Simulation summary

Crystal; Space group; Case; Functional; Remark; Result; experiment
cubic TiPdNiGa; F-43m; -; PET-OMat-S (machine-learned potential); -; min. optical phonon freq. at Γ (imag. as negative) 78.06 cm^-1; -
rhombohedral MgPb2Sn2Te5; R3m; -; r²SCAN; -; formation energy from the elements -0.49 eV per atom; -
MoPdNi2Ge2; P4mm; +5.4% shear strain between [110] and [001]; rMS-RPBEl; -; DOS within ~0.2 eV of E_F 0.822 states/eV per atom; -
orthorhombic MnFePtCo; Imm2; ε = -3.6% along [100], all other strain components zero; LDA; -; magnetic moment per atom 0.00 μ_B/atom; -
tetragonal Ba2TcO4; I4/mmm; -; r²SCAN; -; "unit-cell parameter a 3.949 Å; lattice constant c 13.63 Å; calculated density 6.821 g cm⁻³; average nearest-neighbor distance 2.219 Å"; a = 4.011, c = 13.4 Å (X-ray powder diffraction)
cubic Pd7Pb; Fm-3m; lattice fixed to that of Ag7Pb; HSE; -; calculated VBM–CBM gap 0.00 eV; -
orthorhombic Cd2SnO4; Fddd; -; GGA-PBEsol; -; formation energy from the elements -1.22 eV per atom; -
orthorhombic CI4; Cmc2_1; -; HSE06+D3; doubtful; directionally averaged hole effective mass (harmonic mean) 1.533 m₀; -
BaCa2MgSi2O8; P-3m1; -; SevenNet-0 (machine-learned potential); -; atomic volume 12.8 Å³/atom; BaCa2MgSi2O8 (P-3): volume 12.38 Å³/atom (diffraction)
Ag2CO3; P21/m; +1.5% uniaxial strain along [100], other dimensions held; LAK; -; calculated VBM–CBM gap 0.92 eV; unstrained Ag2CO3 (monoclinic, P21/m): band gap 2.5 eV
tetragonal SrCaTe4; P4/nbm; -; TASK; -; calculated direct gap E_g,dir 1.841 eV; -
rhombohedral Co2Pt5Ir3Si5; R3m; -; GGA-PBEsol; -; DOS within ~0.4 eV of E_F 0.901 states/eV per atom; -
cubic Nb3Ru; Pm-3n; -; LDA; -; formation energy from the elements -0.19 eV per atom; -
rhombohedral Pb3SnMgTe5; R3m; -; GGA-PBEsol; -; formation energy from the elements -0.43 eV per atom; -
C14H10As4; P-1; -; r²SCAN+D3(BJ); -; CBM effective mass 0.57 m₀; -
tetragonal Pb5S2SeTe2; I4mm; pressure: 0.5 GPa; HSE; -; calculated VBM–CBM gap 0.87 eV; -